We ran HSE06@PBE on the (100) surface of InGaPAs in Pmn21 (4.1 Å film) and found that its ionization potential is 5.75 eV.

We ran HSEsol on a nanosheet of W3SSe5 (remark: doubtful) and found that its ionization potential is 5.54 eV.

We ran HSE06@PBE on the (001) surface plane of ordered Ge0.5Si0.5O2 in P21, monoclinic (thickness t = 14.3 Å) and found that its ionization potential is 9.51 eV.

When the (11-20) surface of MgZn4Te5 in R3m (4.4 Å film) is calculated with GGA-PBE, the ionization potential is 5.51 eV.

When a nanosheet of BiSbSeTe2 in Pm, monoclinic (1L) is calculated with PBE+D3 (remark: doubtful), the ionization potential is 5.04 eV.

We ran HSE06@PBE on the (100) surface plane of ordered Hf0.5Zr0.5O2 in Pmmn, orthorhombic (thickness t = 5.4 Å) and found that its ionization potential is 5.84 eV.

We ran rev-vdW-DF2 on a sheet of Ge2SSe in Pmc21 (4 layers) (remark: doubtful) and found that its ionization potential is 4.91 eV. Experimentally, Ge2SSe (alloy, Pnma) has an ionisation energy of 5.6 eV (XPS).

When the (11-20) surface plane of ScTlS2 in P63/mmc, hexagonal (thickness t = 7.6 Å) is calculated with GGA-PBE, the ionization potential is 4.75 eV.

We ran HSE on the (11-20) surface plane of ordered AlAs0.25Sb0.75 in R3m, rhombohedral (thickness t = 4.3 Å) and found that its ionization potential is 5.75 eV.

When a sheet of SiP in C2/m (2 layers) is calculated with r²SCAN, the ionization potential is 5.57 eV.

When a nanosheet of r-boron nitride (1L) is calculated with DFT-LDA, the ionization potential is 6.09 eV.

We ran revPBE on the (10-10) surface plane of wurtzite gallium(III) phosphide (thickness t = 16.8 Å) and found that its ionization potential is 5.12 eV. In the lab, GaP (F-43m) shows an ionisation energy of 6.01 eV.

We ran vdW-DF-cx on a (001) thin film of silver(I) chloride (AgCl) (~11 Å thick) and found that its ionization potential is 5.53 eV.

We ran PBE+D3(BJ) on the (11-20) surface of MgZnSSe in R3m (6.0 Å film) and found that its ionization potential is 5.89 eV.

We ran GGA-PBE on the (100) surface plane of ordered Sn0.5Si0.5O2 in P-421m, tetragonal (thickness t = 9.1 Å) and found that its ionization potential is 7.39 eV.

We ran r²SCAN on a nanosheet of MgSn2Ge3O6 (remark: doubtful) and found that its ionization potential is 5.63 eV.